DFT results

DFT (PBEsol) predicts that Cr2BiTe6 [P-31m] (spins ferromagnetic) has a volume of 27 Å³/atom.
r2SCAN meta-GGA predicts that NiAuAg4 [P4/mmm] has a volume of 19 Å³/atom.
HSE06 hybrid DFT predicts that VAg3 [I4/mmm] (remark: not the ground state; doubtful: it includes the strain energy of another functional's geometry) has an energy of formation of 0.1 eV/atom.
r2SCAN meta-GGA predicts that BaMoO4 [I41/amd] has a bulk modulus of 57 GPa. In the lab, BaMoO4 (scheelite, I41/a) shows a bulk modulus of 56 GPa (high-pressure synchrotron powder X-ray diffraction).
GAM gives Y5ScGa2O2 [Amm2] (+4.5% shear strain between [010] and [100]) a density of states within about 0.2 eV of the Fermi level of 0.753 states/eV per atom.
r2SCAN meta-GGA gives D022-type Ni3Al a density of 7.665 g/cm³, a mean distance to the nearest neighbour of 2.467 Å, a lattice constant a of 3.626 Å, a lattice constant c of 6.692 Å and a shortest distance from Ni to another atom of 2.467 Å. Measurements on Ni3Al (Pm-3m) find a density of 7.5 g/cm³.
HSE06+BSE predicts that LiSeO4 [P-1] has a binding energy of the lowest direct exciton of 2.600 eV and an energy of the lowest bright exciton of 4.170 eV.
DD-r2SCANH gives ordered Sc0.125Al0.75Ga0.125N [P3m1] a theoretical smallest direct gap of 4.892 eV.
r2SCAN meta-GGA gives C6H22Br4N2Sn [P-1] (at 4 GPa) a mean electron mass of 1.11 m_e.
SevenNet-0 (machine-learned potential) gives Co5Ni2 [C2/m] a lowest optical phonon at the zone centre (negative if imaginary) of 129.2 cm⁻¹.
DFT (PBEsol) predicts that Ta6V2Pd [Immm] (+1% uniaxial strain along [010]) has a density of states within about 0.2 eV of the Fermi level of 0.884 states/eV per atom, an energy relative to the unstrained cell of 1.059 meV/atom and a uniaxial stress, positive in tension of 1.938 GPa.
r2SCAN meta-GGA gives Cu2NiSn [R3m] a theoretical band gap of 0.0 eV.